Calculated properties

When Sr2SnTiO6 (Pmm2) is calculated with DFT (PBEsol), the enthalpy of formation is -2.76 eV/atom.
When tetragonal niobium arsenide (NbAs) (I4_1md, no. 109) is calculated with DFT (PBE), the enthalpy of formation is -0.66 eV/atom.
When tetragonal sodium lithium indium phosphide (Na2LiInP2) (P-4m2, no. 115) is calculated with DFT (PBE), the enthalpy of formation is -0.48 eV/atom.
When trigonal AlB3N2P2 (P3m1, no. 156) is calculated with DFT-LDA (remark: doubtful: it includes the strain energy of another functional's geometry), the enthalpy of formation is -0.19 eV/atom.
We ran DFT (PBE) on ZrTiO4 (P21) (remark: doubtful: it includes the strain energy of another functional's geometry) and found that its enthalpy of formation is -3.15 eV/atom. Experiment gives ZrTiO4 (orthorhombic alpha-PbO2 type, disordered, Pbcn) a formation enthalpy of -2015 kJ/mol (powder, 298 K, oxide-melt solution calorimetry with tabulated oxide enthalpies).
When orthorhombic hafnium nickel silicide (Hf3Ni2Si3) (Cmcm, no. 63) is calculated with r2SCAN meta-GGA (remark: doubtful: it includes the strain energy of another functional's geometry), the enthalpy of formation is -0.91 eV/atom.
When Ga2Pb (Fd-3m) is calculated with PET-OMat-S (machine-learned potential), the enthalpy of formation is 0.05 eV/atom.
When GaB3P4 (Amm2) (Ima2 order) is calculated with DFT (PBEsol), the enthalpy of formation is -0.21 eV/atom.
We ran DFT-LDA on cubic titanium aluminum nitride (TiAl3N4) (P-43m, no. 215) and found that its enthalpy of formation is -1.58 eV/atom.
When monoclinic niobium platinum selenide (NbPt2Se6) (C2/m, no. 12) is calculated with DFT-LDA (remark: doubtful: it includes the strain energy of another functional's geometry), the enthalpy of formation is -0.43 eV/atom.
When tetragonal intermetallic Sr2CdGaBi4 (I-4m2, no. 119) is calculated with PET-OMAD-S (machine-learned potential), the enthalpy of formation is -0.47 eV/atom.
We ran r2SCAN meta-GGA on rhombohedral ordered In1.5Al0.5O3 (R3, no. 146) and found that its enthalpy of formation is -2.19 eV/atom.
When orthorhombic CdZnSeTe (Pmm2, no. 25) is calculated with PET-OMat-S+D3(BJ) (machine-learned potential), the enthalpy of formation is -0.46 eV/atom.
When BeCd2 (Amm2) is calculated with PET-MAD-S 1.6 (machine-learned potential), the enthalpy of formation is 0.30 eV/atom.
We ran PBE+U on Ag2NiGaF7 weberite and found that its enthalpy of formation is -2.17 eV/atom.
We ran SevenNet-l3i5 (machine-learned potential) on Cu2AlGaO4 (P312) and found that its enthalpy of formation is -1.70 eV/atom.
When tetragonal YNi2B2C (I4/mmm, no. 139) is calculated with DFT (PBE) (remark: doubtful: it includes the strain energy of another functional's geometry), the enthalpy of formation is -0.52 eV/atom.
We ran WC on PbGeO4 (Pmn21) (remark: doubtful: it includes the strain energy of another functional's geometry) and found that its enthalpy of formation is -1.23 eV/atom.
When trigonal intermetallic RhCu (P3m1, no. 156) is calculated with r2SCAN meta-GGA (remark: doubtful: it includes the strain energy of another functional's geometry), the enthalpy of formation is 0.06 eV/atom.
We ran DFT (PBE) on tetragonal ordered NaCl0.8I0.2 (P4/mmm, no. 123) and found that its enthalpy of formation is -1.57 eV/atom.
When TaC (P-62m) is calculated with DFT (PBEsol) (remark: doubtful: it includes the strain energy of another functional's geometry), the enthalpy of formation is -0.20 eV/atom. Experimentally, TaC (Fm-3m) has a formation enthalpy of -146.4 kJ/mol (single crystal, 298 K).
When Pb4STe3 (Pm) is calculated with SevenNet-l3i5 (machine-learned potential), the enthalpy of formation is -0.43 eV/atom.
When rhombohedral K4PbCTe (R3m, no. 160) is calculated with PBE+D3 (remark: doubtful: it includes the strain energy of another functional's geometry), the enthalpy of formation is 0.02 eV/atom.
When monoclinic strontium hafnium tin oxide (Sr2HfSnO6) (C2/m, no. 12) is calculated with DFT (PBE) (remark: doubtful: it includes the strain energy of another functional's geometry), the enthalpy of formation is -2.77 eV/atom.
We ran DFT-LDA on a two-dimensional (2D) nanosheet of SnSSe and found that its enthalpy of formation is -0.35 eV/atom.
We ran r2SCAN+rVV10 on hexagonal barium chloride (BaCl2) (P-62m, no. 189) (remark: doubtful: it includes the strain energy of another functional's geometry) and found that its enthalpy of formation is -2.97 eV/atom. Experiment gives BaCl2 (Pnma) a formation enthalpy of -855 kJ/mol, or -2.954 eV/atom (298 K).
We ran PBE+D3(BJ) on tetragonal magnesium titanium oxide (MgTiO3) (P4mm, no. 99) and found that its enthalpy of formation is -2.76 eV/atom. In experiments on MgTiO3 (R-3), the formation enthalpy is -1570 kJ/mol (298 K, Kubaschewski's thermochemical tables).
We ran PBE+U on BaSrV2O6 (P63/mmc) and found that its enthalpy of formation is -2.85 eV/atom.
We ran PBE+D3(BJ) on trigonal tin platinum selenide (SnPtSe4) (P-3m1, no. 164) and found that its enthalpy of formation is -0.36 eV/atom.
We ran WC on rhombohedral yttrium iron carbide (Y2Fe17C3) (R-3m, no. 166) (remark: doubtful: it includes the strain energy of another functional's geometry) and found that its enthalpy of formation is -0.10 eV/atom.
When YAlN2 (P3m1) is calculated with SevenNet-l3i5+D3(BJ) (machine-learned potential), the enthalpy of formation is -1.32 eV/atom.
We ran DFT (PBEsol) on rhombohedral RbGeI3 (R3m, no. 160) and found that its enthalpy of formation is -0.98 eV/atom.